Calculations on the (100) surface of AgZnPO4 (I-4) (7.7 Å film) with GW (G0W0@r2SCAN) yield a calculated bandgap energy of 5.38 eV. Calculations on P2 Ta1 Ti1 (Pc, monoclinic) with DFT (PBEsol) yield a calculated bandgap energy of 0.00 eV. With WC, we obtain for a sheet of GeSe (R-3m) (3 layers) a calculated bandgap energy of 0.36 eV. Measurements on GeSe (Pnma) find a band gap of 1.26 eV (nanostructure, 4 layers, diffuse reflectance). Calculations on a (10$\bar{1}$0) slab of As2 Mn1 Sc6 (about 12 Å thick (on the ordered crystal's own axes)) with r2SCAN meta-GGA yield a calculated bandgap energy of 0.00 eV. With r2SCAN meta-GGA, we obtain for Ir2NiRu5Cu4 (Cm) a calculated bandgap energy of 0.00 eV. Calculations on a (110)-oriented Mo1 Pt1 Rh1 surface (I4mm, tetragonal) (3.9 Å film) with HSE06 hybrid DFT yield a calculated bandgap energy of 0.00 eV. With r2SCAN meta-GGA, we obtain for a (100)-oriented As4 Cd2 Ge1 Sn1 surface (I$\bar{4}$2m, tetragonal) (8.8 Å film) (remark: doubtful: the gap is so narrow that the bands may be crossed or inverted) a calculated bandgap energy of 0.11 eV. With BEEF-vdW, we obtain for Ni3PtO8 (P-3m1) a calculated bandgap energy of 0.71 eV. With r2SCAN meta-GGA, we obtain for a (100)-oriented B1 Ca1 Ir1 surface (C2/m, monoclinic) (7.0 Å film) a calculated bandgap energy of 0.00 eV. With HSE06 hybrid DFT, we obtain for a (110)-oriented half-Heusler ZrNiBi surface (11.0 Å film) a calculated bandgap energy of 0.00 eV. With HSE12s, we obtain for a (100)-oriented Sc5 Si1 Te4 surface (I4/m, tetragonal) (9.1 Å film) a calculated bandgap energy of 0.00 eV. With optPBE-vdW, we obtain for a (11$\bar{2}$0)-oriented ruthenium monoboride surface (P$\bar{6}$m2, hexagonal) (9.9 Å film) a calculated bandgap energy of 0.00 eV. With WC, we obtain for a (110)-oriented Co1 Ga1 Ru1 V1 surface (F$\bar{4}$3m, cubic) (8.2 Å film) a calculated bandgap energy of 0.00 eV. With DFT (PBEsol), we obtain for the (11-20) surface of Ta3Ru4Al (R-3m) (8.7 Å film) a calculated bandgap energy of 0.00 eV. With DFT (PBEsol), we obtain for Ca5 Ge1 Zn4 (P4/mmm, tetragonal) a calculated bandgap energy of 0.00 eV. With DFT (PBEsol), we obtain for Ta3NbN4O4 (Cm) a calculated bandgap energy of 2.00 eV. With HSE12s, we obtain for Y5RuIr4 (P4/mmm) a calculated bandgap energy of 0.00 eV. Calculations on the (100) surface of Rh4Ni5 (I4/mmm) (7.7 Å film) with HSE06 hybrid DFT yield a calculated bandgap energy of 0.00 eV. Calculations on a (001)-oriented Cu4 Ni4 Pd1 surface (I4/mmm, tetragonal) (3.5 Å film) with optPBE-vdW yield a calculated bandgap energy of 0.00 eV. With DFT (PBEsol), we obtain for a (010)-oriented Co6 Ga5 Hf1 surface (Cmmm, orthorhombic) (12.2 Å film) a calculated bandgap energy of 0.00 eV. With rMS-RPBEl, we obtain for a (010)-oriented Al2 S1 Se2 surface (Imm2, orthorhombic) (11.3 Å film) a calculated bandgap energy of 2.84 eV. With DFT (PBEsol), we obtain for As1 Y1 Zr1 (I4/mmm, tetragonal) a calculated bandgap energy of 0.00 eV. Calculations on a (100)-oriented Ba1 In2 Pd1 Pt1 surface (P4/nmm, tetragonal) (7.1 Å film) with HSE06 hybrid DFT yield a calculated bandgap energy of 0.00 eV. Calculations on Bi2 C1 Y4 (Fmmm, orthorhombic) with mBEEF yield a calculated bandgap energy of 0.00 eV.